| crystal | space group | method | result | experiment |
|---|---|---|---|---|
| Pd$_6$InGe | P4/mmm | r2SCAN | reflectance (450 nm) 63 %; reflectance (550 nm) 67 %; reflectance (633 nm) 68 %; reflectance (650 nm) 67 % | - |
| NbVMoRu | P4mm | r2SCAN | mean Bader charge (Nb) 0.89 e; mean Bader charge (V) 0.87 e; mean Bader charge (Mo) -0.58 e; mean Bader charge (Ru) -1.19 e | - |
| NbPd12Sn3 | P4/mmm | r2SCAN | electrons per atom (filled shells, Sn 5p) 2.4; band centre from the Fermi level (filled shells, Sn 5p) -4.52 eV | - |
| SiP2O7 | P63/m | r2SCAN | nearest neighbours (P–O) 1.51 Å; nearest neighbours (Si–O) 1.77 Å | - |
| Eu2FeSbO6 | C2/m | r2SCAN+U | electrons per atom (filled shells, Sb 5s) 0.6; band centre from the Fermi level (filled shells, Sb 5s) -9.89 eV; electrons per atom (filled shells, Sb 5p) 1.0; band centre from the Fermi level (filled shells, Sb 5p) -6.69 eV; electrons per atom (filled shells, O 2p) 5.0; band centre from the Fermi level (filled shells, O 2p) -4.28 eV | - |
| Ti$_5$TaRu$_4$ | P4/mmm | r2SCAN | field gradient Vzz (Ta) 10.6 ×10²¹ V/m²; field gradient's asymmetry (Ta) 0.00; quadrupole coupling size (Ta) 815 MHz; highest NQR line (Ta) 175 MHz | - |
| Ti$_4$TaNi$_5$Sn$_5$ | R3m | r2SCAN | colour CIELAB (L*) 78; colour CIELAB (a*) -1; colour CIELAB (b*) 3; colour CIELAB (C*) 3 | - |
| Rb$_2$RuTa$_3$O$_{12}$ | R$\bar{3}$m | r2SCAN | formation energy -2.38 eV/atom | - |
| Hf$_3$TiRu$_2$ | P4/mmm | r2SCAN | nearest neighbours (Hf–Ru) 2.80 Å; nearest neighbours (Hf–Ti) 2.96 Å | - |
| Ca$_5$Y$_3$S$_8$ | R$\bar{3}$m | r2SCAN | resistivity times mean free path along worst axis 23.9 ×10⁻¹⁶ Ω m² | - |
| Li$_3$NiMn$_3$O$_8$ | P$\bar{1}$ | HSE06 | sizes of the largest moments within atomic spheres (Mn) 3.34 μB; sizes of the largest moments within atomic spheres (Ni) 1.67 μB | - |
| Y$_{12}$MgNi$_6$ | Im$\bar{3}$ | r2SCAN | electrons per atom (filled shells, Y 4d) 2.1; band centre from the Fermi level (filled shells, Y 4d) -1.44 eV; electrons per atom (filled shells, Ni 3d) 8.9; band centre from the Fermi level (filled shells, Ni 3d) -2.03 eV | - |
| La$_2$Pd$_3$ZnP$_4$ | P$\bar{4}$m2 | r2SCAN | absorption of a small sphere in water (400 to 700 nm) 14 μm²/μm³; absorption of a small sphere in water (700 to 1350 nm) 8.0 μm²/μm³ | - |
| KSnSb | P6$_3$mc | r2SCAN+rVV10 | volume 35.9 Å³/atom | volume = 35.89 Å³/atom (diffraction) |
| Na2CuMgF6 | P21/c | r2SCAN | site moments (Cu) 0.79 μB | - |
| Ac4PtSe3 | Cmmm | r2SCAN+rVV10 | formation energy -1.92 eV/atom | - |
| C$_{14}$H$_{19}$NO | Pc | r2SCAN+rVV10 | distance to the next valence band 0.00 eV | - |
| Sr$_2$TiNbO$_6$ | P4/mmm | r2SCAN+U | shear modulus 107 GPa; Young's modulus 269 GPa; Poisson ratio 0.26; density 5.43 g/cm³; hydrostatic bulk modulus 187 GPa; universal anisotropy index 0.15 | - |
| PdSnTe$_3$ | C2/m | HSE06 | theoretical band gap 0.70 eV | - |
| TaNi2Cu | I4/mmm | r2SCAN | plasma frequency 2.59 eV; rms Fermi velocity 2.31 ×10⁵ m/s; resistivity times mean free path 23.6 ×10⁻¹⁶ Ω m²; lowest plasma frequency 2.16 eV; highest plasma frequency 2.78 eV; resistivity times mean free path along best axis 21.5 ×10⁻¹⁶ Ω m² | - |
| Y$_2$Ir$_7$ | R$\bar{3}$m | r2SCAN | states at Fermi level with spin-orbit coupling 0.87 per eV per atom; cohesive energy with spin-orbit coupling 6.43 eV/atom | - |
| La$_2$CoC$_4$ | Ibam | r2SCAN | magnetisation 0.080 T; spin polarisation at Fermi level 12 % | - |
| Hf$_3$Ru$_4$Sb | R$\bar{3}$m | r2SCAN | volume 16.8 Å³/atom | - |
| La$_2$SiO$_4$Se | Pbcm | r2SCAN | electrons per atom (filled shells, O 2p) 4.9; band centre from the valence band top (filled shells, O 2p) -4.52 eV; electrons per atom (filled shells, Se 4p) 4.7; band centre from the valence band top (filled shells, Se 4p) -1.30 eV | - |